Computed values

| crystal | space group | experiment | theory | result |
|---|---|---|---|---|
| C8 La1 | P6/mmm | - | DFT-r2SCAN | elastic constant (C11) 721 GPa; elastic constant (C12) 97.0 GPa; elastic constant (C13) 30.8 GPa; elastic constant (C33) 201 GPa; elastic constant (C44) 19.3 GPa |
| La4 N2 Pt1 Te2 | C2/m | - | r2SCAN+rVV10 | elastic constant (C11) 91.7 GPa; elastic constant (C12) 41.5 GPa; elastic constant (C13) 35.5 GPa; elastic constant (C22) 111 GPa; elastic constant (C23) 42.4 GPa; elastic constant (C33) 95.9 GPa |
| SrRh2SnAs | P4/nmm | - | DFT-r2SCAN | elastic constant (C11) 147 GPa; elastic constant (C12) 83.0 GPa; elastic constant (C13) 97.6 GPa; elastic constant (C33) 167 GPa; elastic constant (C44) 52.1 GPa; elastic constant (C66) 33.1 GPa |
| TiFe | Pm-3m | C11 = 310 GPa (B2 (CsCl type), ultrasonic resonance and velocity), C12 = 86 GPa (B2 (CsCl type), ultrasonic resonance and velocity), C44 = 74.9 GPa (B2 (CsCl type), ultrasonic resonance and velocity) | DFT-r2SCAN | elastic constant (C11) 426 GPa; elastic constant (C12) 97.3 GPa; elastic constant (C44) 93.1 GPa |